Computed values

zinc-blende MnS by r2SCAN -> atomic volume 21.3 Å3/atom [lab value: volume 21.95 Å³/atom (diffraction)]
tetragonal La3Co2Si2N3 [I4/mmm] by r2SCAN -> atomic volume 15.8 Å3/atom
orthorhombic KNa2TlBr4 [Imma] by r2SCAN -> atomic volume 32.2 Å3/atom
monoclinic Fe3O4 [C2/m] by r²SCAN+U -> atomic volume 10.8 Å3/atom [lab value: Fe3O4 (Fd-3m): volume 10.58 Å³/atom (293 K, diffraction)]
hexagonal NbCoB [P-62m] by r2SCAN -> atomic volume 11.0 Å3/atom
monoclinic Na2MnO3 [C2/m] by r²SCAN+U -> atomic volume 10.3 Å3/atom
orthorhombic KTaSe3 [Cmc21] by r2SCAN -> atomic volume 28.4 Å3/atom
SrNpS2 [R-3m] by r2SCAN -> atomic volume 24.9 Å3/atom
Cs2ZnBrCl3 [P212121] by HSEsol -> atomic volume 35.0 Å3/atom
monoclinic Bi2Ge7Te10 [Cm] by r²SCAN+rVV10 -> atomic volume 29.1 Å3/atom
orthorhombic MoBrCl2 [Cmc21] by r²SCAN+rVV10 -> atomic volume 24.9 Å3/atom
BeZrO2S [C2221] by PBE -> atomic volume 11.2 Å3/atom
SrCaBr4 [R-3m] by vdW-DF3-opt2 -> atomic volume 33.9 Å3/atom
BaAu2SiSe4 [I222] by r²SCAN+rVV10 -> atomic volume 27.0 Å3/atom
monoclinic KMnCrCl6 [Pc] by PBE -> atomic volume 24.8 Å3/atom
BaHfS3 [P63/mmc] by r²SCAN+rVV10 -> atomic volume 24.9 Å3/atom